orthorhombic TaTi in Cmmm was studied in r²SCAN, where its average volume per atom equals 18 A^3/atom.

tetragonal CuInNi in I4mm (under 3 GPa) was studied in PET-OMAD-S (machine-learned potential), where its average volume per atom equals 14 A^3/atom.

When HgLu (Pm-3m) is measured, the volume is 23.46 Å³/atom (diffraction). B2 HgLu was studied in PBE+D3(BJ), where its average volume per atom equals 24 A^3/atom.

orthorhombic Hf2SnZrSi4O16 in Immm ((001) biaxial strain, ε = -2.4%) was studied in r²SCAN+D3(BJ)-ATM, where its average volume per atom equals 10 A^3/atom.

Within RPBE, trigonal MgSiNSb in P3m1 (uniaxial [0001] strain of +2%) is found to have an average volume per atom of 21 A^3/atom.

monoclinic Sn4AgAu2Co in P2/m was studied in SevenNet-l3i5 (machine-learned potential), where its average volume per atom equals 22 A^3/atom.

SnSi7 in P-43m (-0.5% biaxial strain in the (001) plane) was studied in AM05, where its average volume per atom equals 22 A^3/atom.

Ni4SiGe in P-6m2 was studied in PBEsol, where its average volume per atom equals 11 A^3/atom.

monoclinic AlGaIn2SbAs3 in Cm (uniaxial [100] strain of -3%) was studied in PBEsol, where its average volume per atom equals 27 A^3/atom.

Measurements on HgO (Pnma) find a volume of 16.07 Å³/atom (diffraction). montroydite (mercury(II) oxide) was studied in revPBE+D3(BJ), where its average volume per atom equals 17 A^3/atom.

monoclinic BiAu2AsO8 in C2 (uniaxial [100] strain of +2%) was studied in CHGNet 0.3.0 (machine-learned potential), where its average volume per atom equals 17 A^3/atom.

Within MEAM (force field), orthorhombic Fe2Co in Fmmm ((001) biaxial strain, ε = -2%) is found to have an average volume per atom of 11 A^3/atom.

cubic Laves phase Al2Lu was studied in r²SCAN, where its average volume per atom equals 19 A^3/atom.

orthorhombic AlIn2N3 in Cmc21 (under 5 GPa) was studied in PBEsol+D3(BJ), where its average volume per atom equals 13 A^3/atom.

Within MACE-MPA-0 (machine-learned potential), Mg2Mn4S5Se in P3m1 is found to have an average volume per atom of 23 A^3/atom.

When CdGa2Se4 (I-4) is measured, the volume is 25.28 Å³/atom (diffraction). defect chalcopyrite cadmium gallium selenide was studied in PBEsol, where its average volume per atom equals 25 A^3/atom.

Within PBE, monoclinic NiCoSi4 in C2/m is found to have an average volume per atom of 13 A^3/atom.

ScAlN2 in P3m1 was studied in r²SCAN, where its average volume per atom equals 12 A^3/atom.

orthorhombic Pb4Pd in Ccce (uniaxial [010] strain of -1%) was studied in EAM (force field), where its average volume per atom equals 29 A^3/atom.

orthorhombic Fe3TiGe8 in C222 was studied in SevenNet-0 (machine-learned potential), where its average volume per atom equals 16 A^3/atom.

tetragonal Re2WO9 in P4/mmm was studied in MACE-MPA-0 (machine-learned potential), where its average volume per atom equals 14 A^3/atom.

When ZrGeO4 (I41/a) is measured, the volume is 10.41 Å³/atom (diffraction). Within rigid-ion Morse (force field), ZrGeO4 in C2/m (remark: doubtful: it relaxed to a cell whose proportions differ from the given one's by over 8%) is found to have an average volume per atom of 13 A^3/atom.

Within PBE, rhombohedral PtNa2O6 in R-3 is found to have an average volume per atom of 12 A^3/atom.

Within SevenNet-l3i5 (machine-learned potential), ZnSnO3 in R32 (started as R32) is found to have an average volume per atom of 12 A^3/atom.

Within PBE, orthorhombic Ni2ZnO4 in Imma (uniaxial [100] strain of -2.25%) is found to have an average volume per atom of 10 A^3/atom.

Within rigid-ion Morse (force field), trigonal Ti3Sr2BaO9 in P-3m1 ((0001) biaxial strain, ε = -1%) is found to have an average volume per atom of 12 A^3/atom.

Experimentally, unstrained PtGe (Pnma) has a volume of 16.08 Å³/atom (diffraction). MnP-type platinum monogermanide in Pnma (uniaxial [010] strain of +1%) was studied in PBE, where its average volume per atom equals 17 A^3/atom.

Within PBEsol, tetragonal Pd2SrAsGe in I4mm is found to have an average volume per atom of 19 A^3/atom.

Within optB88-vdW, RbKAu2 in Fm-3m is found to have an average volume per atom of 31 A^3/atom.

Within rigid-ion Morse (force field), BaSiO3 in Amm2 (-2% biaxial strain in the (001) plane) is found to have an average volume per atom of 13 A^3/atom.

Within PBEsol, monoclinic FeKSe2 in C2/c is found to have an average volume per atom of 26 A^3/atom.

Within SCAN, rhombohedral Ga2AsBi in R3m is found to have an average volume per atom of 27 A^3/atom.